We ran the study of adsorption in the RPA (on RPBE's orbitals and structures) on Ca3Pd2AsP2(001) (Cmcm, #63) and found that its RPA site energy difference for adsorbed H (atop minus most favorable other site) is 0.45 eV. When Ti4FeNi (F-43m, #216) is calculated with DFT-r2SCAN, the computed bandgap is 0.00 eV. When an interstitial H atom (H(i)) in zinc-blende cadmium sulfide is calculated with the study of a defect (r2SCAN, against HSE06's band edges), the defect formation enthalpy at mid-gap EF under the growth conditions most favourable to the defect is 1.21 eV. Measurements on SnS (Pnma) find a band gap of 1.16 eV (orthorhombic (GeS-type, Pnma), single crystal, 20 K, x-polarised optical absorption). When tin monosulfide (Pnma, #62) (temperature: 300, carriers: holes, doping: 19) is calculated with r2SCAN's bands with HSE06+D3's correction to the gap (with spin-orbit coupling), the computed Eg (with SOC) is 0.90 eV. When an interstitial Fe atom (Fe(i)) in Ba2SiTe4 (P21/m, #11) is calculated with r2SCAN+rVV10, against HSE06's band edges, the donor level below the CBM is 0.51 eV, the acceptor ionization energy ΔEA from the valence band edge is 1.37 eV and the deepest defect transition level, from the nearer of the VBM and CBM is 0.51 eV. When Al72AsO72N23 (P3m1, #156) is calculated with DFT-r2SCAN, the V/N is 9.2 A^3/atom. We ran HSEsol on Cs8MnAu8I15Br8 (P1, #1) and found that its net magnetic moment μ is 0.11 Bohr magnetons per atom. When Cd2In2O5 (R3m, #160) is calculated with DFT-r2SCAN, the hole polaron level depth (ε_pol − E_VBM) is 0.81 eV and the self-trapping energy EST of a hole is 0.07 eV. When Ti16C5N3 (R-3m, #166) is calculated with DFT-r2SCAN, the shear modulus of elasticity is 60 GPa and the Young's modulus is 158 GPa. We ran DFT-PBEsol on Ba6Ca7 (R-3m, #166) and found that its mean E_vac for a set of vacancies is 0.75 eV. Experiment gives LiAg3O2 (Ibam) a volume of 14.10 Å³/atom (diffraction). We ran DFT-r2SCAN on LiAg3O2 (Ibam) and found that its V/N is 14.0 A^3/atom. We ran r2SCAN, against HSE06's band edges on a Bi-for-Ti substitution (Bi(Ti)) in brookite titanium dioxide (Pbca, #61) and found that its donor level below the CBM is 1.72 eV, its acceptor ionization energy ΔEA from the valence band edge is 2.14 eV and its deepest defect transition level, from the nearer of the VBM and CBM is 1.72 eV. When Y2GaC (P63/mmc, #194) is calculated with DFT-r2SCAN, the V/N is 21.5 A^3/atom. When sodium aluminum sulfate (C2/m, #12) is calculated with DFT-r2SCAN, the ΔEf is -2.02 eV atom⁻¹. When PbS2 (P42/nmc) is calculated with HSE06+D3, the V/N is 25.5 A^3/atom. When Fe4Ga (I4/m, #87) is calculated with DFT-r2SCAN, the largest atom-resolved magnetic moment is 2.74 μ_B, the Js is 1.99 T, the magnitude of the spin polarisation of the Fermi-level density of states is 48 % and the ferromagnetic stabilization energy relative to the lowest competing magnetic order is 176 meV per magnetic atom.